DFT results

formula, space group, case, lab value, theory, remark, result
LiNbWO6, R3, -, -, HSE06@PBE, -, calculated width of the largest electronic gap close to EF 4.561 eV; calculated gap between the highest occupied and lowest unoccupied levels 4.561 eV
Ga1 Se1, -, atomically thin sheet, -, hybrid DFT (HSE06), -, electron affinity 3.21 eV
HfSSe, P3m1, "sheet, 5 layers", -, DFT (r2SCAN), doubtful, ionization potential 6.05 eV
Ge1 Si2 Sn1, #187, "Sb_Sn, 1 out of 8", -, DFT (LDA), doubtful: it includes the strain energy of another functional's geometry, ΔE_sub 0.41 eV
Al3 As2 P1 (1 0 0) surface, #119, 5.9-Å-thick slab, -, HSE06@PBE, -, calculated lowest direct bandgap 1.187 eV
La1 Te3, #63, "atomically thin sheet, 2-layer stack", -, LDA (VWN), doubtful, DOS within ~0.2 eV of EF 0.255 states/eV per atom
C1 Ca1 N2 (11-20) surface, #166, 3.7-Å-thick slab, -, PBE0@PBE, -, calculated VBM–CBM gap 5.30 eV
Al2 As1 In2 Sb3, #38, -, -, DFT (r2SCAN), -, ΔHf -0.29 eV atom⁻¹
Rb2S3, Cmc21, "(100) surface, 14.7 Å film", -, DFT-PBEsol, -, electron affinity 3.19 eV
Al1 Ga1 In1 Sb3 (1 0 0) surface, #44, 8.9-Å-thick slab, -, PBE+D3, -, calculated lowest direct bandgap 0.640 eV
CuSe, P4/nmm, -, CuSe (P63/mmc): volume = 19.31 Å³/atom (diffraction), r2SCAN+D3(BJ), -, volume per atom 18.6 Å^3/atom
B2 Co1 Ni1 (0 1 0) surface, #38, 7.3-Å-thick slab, -, DFT-PBE, -, γ_surf 2.74 J/m2
Pt3 S5 Se1, #156, "Fe_Pt (site 2 of 3), 8.33% Fe doping", -, rev-vdW-DF2, -, DOS within ~0.4 eV of EF 0.210 states/eV per atom; near-EF spin polarization -26.91 %; total spin magnetic moment of the cell 1.241 Bohr magnetons; maximum local spin moment 1.119 Bohr magnetons
Nb1 S1 Te1, #160, -, -, PBE+D3(BJ), doubtful, DOS within ~0.4 eV of EF 0.758 states/eV per atom
monoclinic InGaO3, C2/m, "(100) surface, 12.7 Å film", -, TPSS, -, electron affinity 4.67 eV
Ge2 Sb2 Te5, #8, -, "Ge2 Sb2 Te5 (layered tetradymite-like, P-3m1): formation enthalpy = -0.1107 eV/atom (298 K, silver-saturated, extrapolated from 455-505 K, EMF of galvanic cells)", DFT-PBE, doubtful: it includes the strain energy of another functional's geometry, ΔHf -0.05 eV atom⁻¹